Calculated properties

crystal  space group  case  functional  remark  result  lab value
ordered W$_{0.25}$Mo$_{0.75}$Se$_{2}$  P$\bar{6}$m2, hexagonal  V$_{\mathrm{Se}}$ (q = 0) (site 3 of 4), 36-atom supercell  HSE06  -  calculated widest gap near the Fermi level 0.700 eV; calculated gap between filled and empty levels 0.700 eV  -
ordered Mg$_{0.5}$Zn$_{0.5}$O  Cm, monoclinic  Cu$_{\mathrm{Mg}}$ (site 4 of 4), 1 in every 8 substituted  HSE06  doubtful  calculated widest gap near the Fermi level 2.895 eV  Mg0.5Zn0.5O (alloy): band gap 4.5 eV (film, metastable solid solution)
TiO2  Fd-3m  Ge substituting for Ti, 1 in 8  PBE0  -  calculated widest gap near the Fermi level 5.715 eV; calculated gap between filled and empty levels 5.715 eV  TiO2 (TiO2(B)): band gap 3.0 eV (n-type)
ordered ZnS$_{0.6}$Se$_{0.4}$  Cm, monoclinic  Se$_{\mathrm{S}}$ (q = 0) (site 2 of 3), 30-atom supercell  HSE06@PBE  -  calculated widest gap near the Fermi level 2.624 eV; calculated gap between filled and empty levels 2.624 eV  -
KNa$_{5}$S$_{6}$  Amm2, orthorhombic  -  WC  -  calculated widest gap near the Fermi level 0.705 eV; calculated gap between filled and empty levels 0.705 eV  -
Mg$_{2}$CdO$_{3}$  I4/mmm, tetragonal  -  LDA  -  calculated widest gap near the Fermi level 1.159 eV; calculated gap between filled and empty levels 1.159 eV  -
wurtzite cadmium oxide  -  -  HSE06  -  calculated widest gap near the Fermi level 1.118 eV; calculated gap between filled and empty levels 1.118 eV  CdO (Fm-3m): optical gap 2.29 eV (polycrystal, direct, Burstein-shifted, electron concentration 0.9 to 1.6e20 cm-3, photocurrent quantum yield spectra)
sodium nitrate (NaNO$_{3}$)  R32, rhombohedral  Si$_{\mathrm{N}}$, 1 in every 9 substituted  PBE  -  calculated widest gap near the Fermi level 2.815 eV; calculated gap between filled and empty levels 0.000 eV  -
ordered AlP$_{0.5}$As$_{0.5}$  R3m, rhombohedral  S$_{\mathrm{P}}$, biaxially strained by +1.2% in the (0001) plane ({111} in cubic notation), substituted fraction 1/7  PBEsol  -  calculated widest gap near the Fermi level 1.339 eV; calculated gap between filled and empty levels 0.000 eV  -
Ga2TeSe  P63mc  -  PBE0@PBE  -  calculated widest gap near the Fermi level 1.516 eV; calculated gap between filled and empty levels 1.516 eV  GaTe0.5Se0.5 (alloy, monoclinic, C2/m): band gap 1.8 eV (nanostructure, photoluminescence)
ordered Sn$_{0.125}$Si$_{0.375}$Ge$_{0.5}$  P$\bar{4}$3m, cubic  -  vdW-DF-cx  -  calculated widest gap near the Fermi level 0.266 eV; calculated gap between filled and empty levels 0.266 eV  -
Ga4AlAs5  Cm  neutral As vacancy (site 3 of 5), 30-atom cell  HSE06  -  calculated widest gap near the Fermi level 0.888 eV; calculated gap between filled and empty levels 0.020 eV; net spin moment of the cell 1 μB; largest spin moment on one atom 0.163 μB  Al0.2Ga0.8As (alloy, F-43m): band gap 1.7 eV (film, host layers of quantum well solar cell)
MoTe4Br  P-1  Sb substituting for Te (site 1 of 4), 1 in 16  PBE+D3(BJ)  -  calculated widest gap near the Fermi level 0.515 eV; calculated gap between filled and empty levels 0.000 eV  -
Pb$_{4}$SnSe$_{3}$Te$_{2}$  Cm, monoclinic  I$_{\mathrm{Te}}$ (site 2 of 2), 1 in every 6 substituted  PBE  -  calculated widest gap near the Fermi level 0.288 eV; calculated gap between filled and empty levels 0.000 eV  -
ordered GaP$_{0.25}$As$_{0.5}$Sb$_{0.25}$  Pmm2, orthorhombic  -  HSE06@PBE  -  calculated widest gap near the Fermi level 1.001 eV; calculated gap between filled and empty levels 1.001 eV  -
cristobalite-like boron arsenate  -  V$_{\mathrm{O}}$ (q = 0), 30-atom supercell  PBE  -  calculated widest gap near the Fermi level 2.984 eV; calculated gap between filled and empty levels 2.984 eV  -
ordered InSe$_{0.5}$S$_{0.5}$  -  V$_{\mathrm{S}}$ (q = 0) in a sheet, 36-atom supercell  PBEsol  -  calculated widest gap near the Fermi level 0.931 eV; calculated gap between filled and empty levels 0.931 eV  -
β-silicon nitride  -  O$_{\mathrm{i}}$ (q = 0), 28-atom supercell  HSE06@PBE  -  calculated widest gap near the Fermi level 5.418 eV; calculated gap between filled and empty levels 5.418 eV  undoped Si3N4 (amorphous): band gap 5.0 eV (approximate value)
SnAsSe$_{3}$  -  atomically thin sheet  HSE06  -  calculated widest gap near the Fermi level 1.165 eV; calculated gap between filled and empty levels 1.165 eV  -
cubic calcium fluoride  -  In$_{\mathrm{Ca}}$, 1 in every 8 substituted  HSEsol  -  calculated widest gap near the Fermi level 5.228 eV; calculated gap between filled and empty levels 1.198 eV  undoped CaF2 (Fm-3m): band gap 12.0 eV
ordered Si$_{0.5}$Ge$_{0.5}$O$_{2}$  Pnc2, orthorhombic  Si$_{\mathrm{Ge}}$ (q = 0), 24-atom supercell  PBEsol  -  calculated widest gap near the Fermi level 3.385 eV; calculated gap between filled and empty levels 3.385 eV  -
HfZr3O8  Pmm2  neutral O vacancy (site 6 of 6), 24-atom cell  HSE06@PBE  -  calculated widest gap near the Fermi level 3.471 eV; calculated gap between filled and empty levels 1.966 eV  -
Ca3PbF8  Pm-3m  Cl substituting for F, 1 in 16  MS2  -  calculated widest gap near the Fermi level 5.027 eV; calculated gap between filled and empty levels 5.027 eV  -
defect chalcopyrite mercury gallium selenide  -  Ti$_{\mathrm{Ga}}$ (site 1 of 2), 25% Ti-doped  TPSS  -  calculated widest gap near the Fermi level 1.060 eV; calculated gap between filled and empty levels 0.000 eV  undoped HgGa2Se4 (defect chalcopyrite, I-4): band gap 1.95 eV (298 K)